[r2SCANh] rock-salt NaF, r2SCAN-optimized structure: calculated band gap = 8.33 eV; vs expt.: band gap 11.5 eV (approximate)
[B3LYP] CsBi₄Te₆ in C2/m, using the r2SCAN-rVV10 relaxed structure (remark: it relaxed far from the starting structure): calculated band gap = 1.08 eV; vs expt.: band gap 0.1 eV (powder, 295 K, infrared diffuse reflectance)
[PBE0] Li₃N in P6/mmm, r2SCAN-optimized structure: calculated band gap = 2.67 eV; vs expt.: band gap 2.18 eV (hexagonal alpha-Li3N, single crystal, optical measurement)
[HSE06 hybrid DFT] Sr₂ZnSn₂OS₆ in P4̄2₁m: calculated band gap = 3.22 eV; vs expt.: band gap 3.52 eV (tetragonal)